First-principles data

PBEsol predicts that delafossite AgAlO2 (R-3m) has a volume of 11.0 Å³/atom. When AgAlO2 (P63/mmc) is measured, the volume is 11.09 Å³/atom (diffraction).